First-principles data

With r2SCAN meta-GGA, we obtain for L12 AgPt₃ [Pm3̄m, #221] (uniaxial strain ε = -3% along [001]) a density of 18.43 g/cm³, an average distance from each atom to its closest neighbor of 2.786 Å, a minimum distance from Ag to its nearest neighbors of 2.786 Å, a longest Ag bond length in the first coordination shell of 2.847 Å and a mean lateral strain ε_lat of 1.347 %.
In the lab, PbZrO3 (Amm2) shows a = 4.134, b = 5.89, c = 5.897 Å (diffraction, on the paper's own axes). In the lab, PbZrO3 (Pbam) shows a density of 8.3 g/cm³. With DFT (PBE), we obtain for PbZrO₃ (PZO) [Amm2, #38] a density of 7.720 g/cm³, an average distance from each atom to its closest neighbor of 2.104 Å, a lattice parameter along the a axis of 4.153 Å, a b-axis lattice constant of 5.914 Å, a c-axis lattice parameter of 6.067 Å and a shortest Pb nearest-neighbor distance of 2.366 Å.
Calculations on AgAu₂N [P4/mmm, #123] with DFT (PBEsol) yield a density of 11.28 g/cm³, an average distance from each atom to its closest neighbor of 2.111 Å, a lattice parameter along the a axis of 4.187 Å, a c-axis lattice parameter of 4.331 Å and an average nearest-neighbor distance at the 2-coordinate Au site of 2.093 Å.
As measured, unstrained ZnO (rock salt, Fm-3m) has a density of 6.91 g/cm³. Calculations on rock salt zinc(II) oxide (uniaxial strain ε = +1% along [110]) with DFT (PBEsol) yield a density of 6.899 g/cm³, an average distance from each atom to its closest neighbor of 2.126 Å, a minimum distance from O to its nearest neighbors of 2.126 Å, a longest O bond length in the first coordination shell of 2.146 Å and a mean lateral strain ε_lat of -0.323 %.
With r2SCAN meta-GGA, we obtain for InC [Fm-3m] a density of 7.637 g/cm³, an average distance from each atom to its closest neighbor of 2.398 Å, a lattice parameter along the a axis of 4.796 Å and an average nearest-neighbor distance at the 6-coordinate In site of 2.398 Å.
With DFT (PBE), we obtain for ordered Sc₀.₂₅In₀.₂₅Al₀.₅N [P1, #1] (ordered P1 structure with 56% unlike-atom pairs) a density of 4.413 g/cm³, an average distance from each atom to its closest neighbor of 1.956 Å, a lattice parameter along the a axis of 6.141 Å, a b-axis lattice constant of 6.796 Å and a c-axis lattice parameter of 8.385 Å.
With r2SCAN meta-GGA, we obtain for ordered HgS₀.₂₅Se₀.₂₅Te₀.₅ [P3m1, #156] a density of 7.655 g/cm³, an average distance from each atom to its closest neighbor of 2.704 Å, a lattice parameter along the a axis of 4.471 Å, a c-axis lattice parameter of 29.29 Å and an average nearest-neighbor distance at the 4-coordinate Hg site of 2.744 Å.
With PBE+D3(BJ), we obtain for As₂Te [P4/nmm, #129] a density of 6.282 g/cm³, an average distance from each atom to its closest neighbor of 2.611 Å, a lattice parameter along the a axis of 3.904 Å, a c-axis lattice parameter of 9.624 Å and an average nearest-neighbor distance at the 4-coordinate As site of 2.729 Å.
Experiment gives BaTe (Fm-3m) a density of 5.13 g/cm³ (298 K) and a = 6.99 Å (powder, X-ray diffraction). With DFT (PBEsol), we obtain for B1 barium telluride a density of 5.257 g/cm³, an average distance from each atom to its closest neighbor of 3.472 Å, a lattice parameter along the a axis of 6.943 Å and an average nearest-neighbor distance at the 6-coordinate Ba site of 3.472 Å.
Calculations on ordered Mg₀.₅Cd₀.₂₅Zn₀.₂₅Te [P3m1, #156] (ordered P3m1 structure with 30% unlike-atom pairs) with DFT (PBEsol) yield a density of 4.745 g/cm³, an average distance from each atom to its closest neighbor of 2.731 Å, a lattice parameter along the a axis of 4.488 Å and a c-axis lattice parameter of 29.56 Å.
Calculations on Ba₄As₃ [I4̄3d, #220] (uniaxial strain ε = -4.5% along [001]) with DFT (PBEsol) yield a density of 5.542 g/cm³, an average distance from each atom to its closest neighbor of 3.191 Å, a minimum distance from Ba to its nearest neighbors of 3.169 Å, a longest Ba bond length in the first coordination shell of 3.828 Å and a mean lateral strain ε_lat of 1.116 %.
In experiments on IrS2 (Pnma), the density is 8.43 g/cm³ (298 K). With PBE+D3(BJ), we obtain for IrS2 [P-3m1] a density of 8.466 g/cm³, an average distance from each atom to its closest neighbor of 2.363 Å, a lattice parameter along the a axis of 3.509 Å, a c-axis lattice parameter of 4.715 Å and a shortest Ir nearest-neighbor distance of 2.363 Å.